Computed values

Calculations on AlInO3 (R3c) (+1.6% biaxial strain in the (0001) plane) with PBEsol yield a lattice constant a of 5.233 Å, a lattice constant c of 13.19 Å, a density of 6.048 g/cm³, a mean distance to the nearest neighbour of 1.952 Å, a shortest distance from In to its first shell of neighbours of 2.123 Å and a longest distance from In to its first shell of neighbours of 2.300 Å.
Calculations on SrCdO2 (P4/mmm, tetragonal) with PBEsol yield a volume of 14.9 Å³/atom.
With PBEsol, we obtain for ideal beta-cristobalite GeO2 (Fd-3m) (on the lattice of TiO2) a calculated band gap of 0.81 eV. Experiment gives unstrained GeO2 (rutile, P42/mnm) a band gap of 4.68 eV.
Calculations on ScGa2AlO6 (Cm, monoclinic) with MACE-MPA-0 (machine-learned potential) (remark: without LO-TO splitting) yield a highest zone-center phonon of 727 cm-1.
Calculations on GeAs2S2Te2 (R3m, rhombohedral) with rev-vdW-DF2 yield a formation energy of -0.01 eV/atom.
With PBEsol, we obtain for ZrHfO4 (P-4m2, tetragonal) a volume of 10.9 Å³/atom.
Calculations on Cr2PI (Pmn21, orthorhombic) with LDA yield a magnetic moment of 0.00 μB/atom.
With MACE-MPA-0 (machine-learned potential), we obtain for V4Zn5 (I4/mmm, tetragonal) (ε_biax = -0.8% in the (001) plane) a volume of 13.9 Å³/atom. Measurements on unstrained V4Zn5 (I4/mmm) find a volume of 14.22 Å³/atom (diffraction).
Calculations on RbFeTe2 (C2/c) with PET-OMat-S (machine-learned potential) yield a volume of 35.7 Å³/atom.
With PBE, we obtain for B1 SnC a bulk modulus of 134 GPa.
Calculations on Rb3Co2Ta3O12 (P-62m, hexagonal) with PBE+U yield a largest spin moment on one atom of 2.860 μB.
With PBE, we obtain for TiHfCN (P4/mmm, tetragonal) a lattice constant a of 3.182 Å, a lattice constant c of 4.409 Å, a density of 9.385 g/cm³ and a mean distance to the nearest neighbour of 2.205 Å.
Calculations on Ag5NiSn2 (Pm, monoclinic) with PET-OMat-S (machine-learned potential) yield a lowest optical phonon at the zone centre (negative if imaginary) of 21.87 cm⁻¹.
Calculations on SnGe2Si3N8 (C2) with SevenNet-l3i5 (machine-learned potential) yield a bulk modulus of 204 GPa.
With HSE06@PBE, we obtain for CsCNS (Pnma, orthorhombic) (ε_biax = +0.5% in the (001) plane) a calculated band gap of 5.39 eV.
With PBE, we obtain for BaY2MnO5 (Immm, orthorhombic) (uniaxial [100] strain of +1.6%) a magnetic moment of 0.46 μB/atom.
With PBE, we obtain for wurtzite AlP (P63mc) a lowest optical phonon at the zone centre (negative if imaginary) of 105.2 cm⁻¹.
Calculations on LaNbS4 (I-4m2) with PBEsol yield a density of states within about 0.2 eV of the Fermi level of 0.130 states/eV per atom.
With SevenNet-l3i5+D3(BJ) (machine-learned potential), we obtain for HfSiC2 (R3m) (-1.5% biaxial strain in the (0001) plane) a volume of 12.8 Å³/atom.
With PBEsol, we obtain for LaFe2AsN (Cmcm, orthorhombic) (ε_biax = +2% in the (100) plane) a lattice constant a of 3.761 Å, a lattice constant b of 10.91 Å, a lattice constant c of 6.963 Å, a density of 7.891 g/cm³, a mean distance to the nearest neighbour of 2.077 Å and a shortest distance from As to its first shell of neighbours of 2.440 Å. In experiments on LaFe2AsN (Cmcm), a = 3.799, b = 11.115, c = 7.187 Å (300 K, powder X-ray diffraction, on the paper's own axes).
With PET-OMat-S (machine-learned potential), we obtain for CoCuInSb (Pmn21, orthorhombic) (ε_biax = +2.4% in the (001) plane) a volume of 18.5 Å³/atom.
With PBEsol, we obtain for YGa2N3 (Immm, orthorhombic) (remark: doubtful) a hole mass (harmonic mean over directions) of 0.630 m_e.
With LDA, we obtain for FeCo2NiB4 (Pm, monoclinic) (ε_biax = -2% in the (010) plane) (remark: doubtful: the gap is so narrow that the bands may be crossed or inverted) a calculated smallest direct gap of 0.402 eV.
With PBE, we obtain for GeSnO3 (Pm-3m, cubic) a calculated smallest direct gap of 2.438 eV.